Calculated properties

MgHfCu$_2$Ga$_2$ intermetallic (#164) | DFT (r2SCAN) | ρ$_{ph}$(300 K) in the ab plane: 13.19 μΩ cm | phonon contribution to the c-axis resistivity at 300 K: 13.30 μΩ cm | electron-phonon coupling parameter: 0.312 | 300 K electron mean free path: 10.88 nm
β-mercury(II) sulfide, under biaxial strain of +1% in the (001) plane | TPSS | calculated VBM–CBM gap: 0.00 eV; vs lab value: HgS (F-43m): optical gap = 0.54 eV (film, absorption edge from transmission and reflection)
ordered CdSe$_{0.5}$Te$_{0.5}$ (#59) | vdW-DF3-opt1 | N(E) within ~0.2 eV of E$_F$: 0.363 states/eV per atom
platinum telluride (PtTe) (#131) | DFT (r2SCAN) | mean atomic volume: 26.6 A^3/atom; vs lab value: PtTe (P63/mmc): volume = 19.93 Å³/atom (diffraction)
BaCuZn2 (R3m) | r2SCAN+SOC | E$_f$: -0.19 eV per atom
Cs$_2$Sn$_2$BrCl$_5$ (#8) | DFT-PBEsol | mean atomic volume: 33.0 A^3/atom
TeSe5 (C2) | DFT-PBEsol | avg. distance from Te to its 2 NNs: 2.662 Å | avg. distance from Se to its 2 NNs: 2.497 Å
barium gallium silicide (BaGa$_3$Si) (#107) | PET-MAD-S 1.6 (machine-learned potential) | stiffness matrix element C44: 42.84 GPa | VRH Poisson's ratio: 0.281 | polycrystalline longitudinal sound velocity: 3.938 km s⁻¹ | polycrystalline transverse sound velocity: 2.172 km s⁻¹ | Debye temperature Θ$_D$ from the average sound velocity: 257.9 K
PdCuSbO (#129) | r2SCAN+SOC | N(E) within ~0.2 eV of E$_F$: 0.519 states/eV per atom
zinc nitride (ZnN$_6$) (#14), uniaxial [010] strain of +1.5%, laterally clamped | rVV10 | strain energy E$_s$: 0.325 meV per atom | uniaxial stress (+ tensile, − compressive): 0.483 GPa
CuAl$_7$ intermetallic (#69) | DFT (r2SCAN) | N(E) within ~0.2 eV of E$_F$: 0.323 states/eV per atom
Ga$_5$B$_3$As$_8$ (#160) | hybrid DFT (HSE06) | calculated lowest direct bandgap: 0.870 eV